DFT results

Q: What does optB88-vdW give for rock-salt TiC?
A: The Hill-averaged Poisson ratio is 0.212, the longitudinal wave velocity of the polycrystalline aggregate is 10.09 km/s, the S-wave velocity of the polycrystalline material is 6.103 km/s and the elastic Debye temperature θD is 925.9 K.
Experiment gives it a Poisson's ratio of 0.19 (face centered cubic), a longitudinal speed of sound of 10.09 km/s (ceramic, 96% dense, pulse-echo ultrasonic), a transverse speed of sound of 6.1 km/s (ceramic, 96% dense, pulse-echo ultrasonic) and a Debye temperature of 935 K (single crystal, 295 K, from elastic constants, ultrasonic coherent pulse/cw velocities along [110]).

Task: estimate the DFT-LDA result for Mn2Te3 (space group R-3c) (+1.6% biaxial strain in the (0001) plane).
Answer: magnetization M 0.00 μB per atom

Q: What does PBE+D3(BJ) give for Si8C7Ge (space group Pm, monoclinic) (biaxial ε∥ = +0.5%, (001) plane)?
A: The density of states within about 0.4 eV of the Fermi energy is 0.084 states/eV per atom.

Task: estimate the r²SCAN+rVV10 result for In3B4As7 (space group Cm) (at 2 GPa).
Answer: unit-cell parameter a 9.962 Å, b 7.003 Å, lattice constant c 9.898 Å, theoretical density 5.039 g/cm3, avg. NN distance rNN 2.064 Å and average first-shell bond length around the As site 2.002 Å

Q: What does GGA-PBE give for Sc4InN5 (space group C2/m, monoclinic) (biaxial ε∥ = -1.6%, (001) plane)?
A: The avg. in-plane stress (+ = tension) is -6.947 GPa.

Task: estimate the GGA-PBE result for ZnNiCo4S8 (space group F-43m, cubic).
Answer: enthalpy of formation -0.46 eV/atom

Q: What does GGA-PBE give for MnFeNi6 (space group P4/mmm, tetragonal) (biaxial ε∥ = +0.5%, (100) plane)?
A: The volume per atom is 11.3 Å3/atom.

Task: estimate the HSE06@PBE result for GaAl2BN4 (space group P3m1).
Answer: calculated direct band gap 4.854 eV

Q: What does DFT-LDA give for SbI3 (space group P-31m, trigonal)?
A: The bulk elastic modulus is 13 GPa.

Q: What does GGA-PBE give for CaCdGeSe3 (space group P-6)?
A: The bulk elastic modulus is 42 GPa.

Task: estimate the HSE06@PBE result for Ba2BiSbO6 (space group Fm-3m, cubic).
Answer: calculated Eg 2.70 eV

Q: What does PET-OMat-S+D3(BJ) (machine-learned potential) give for Zn2SSe (space group Cm)?
A: The volume per atom is 21.0 Å3/atom.

Task: estimate the PET-OMat-S (machine-learned potential) result for Li3RuNi3O8 (space group R-3m).
Answer: volume per atom 9.9 Å3/atom

Q: What does GGA-PBEsol give for Cd3ZnTe2Se2 (space group Cmm2, orthorhombic) (biaxial ε∥ = +1%, (010) plane)?
A: The me* is 0.04 m0.

Task: estimate the SevenNet-l3i5 (machine-learned potential) result for Li2O (space group Pn-3m, cubic).
Answer: volume per atom 12.4 Å3/atom
Measurements on Li2O (Fm-3m) find a volume of 8.26 Å³/atom (diffraction).

Task: estimate the DFT-LDA result for FeSe (space group Cmme, orthorhombic) (biaxial ε∥ = -1.2%, (001) plane).
Answer: magnetization M 0.00 μB per atom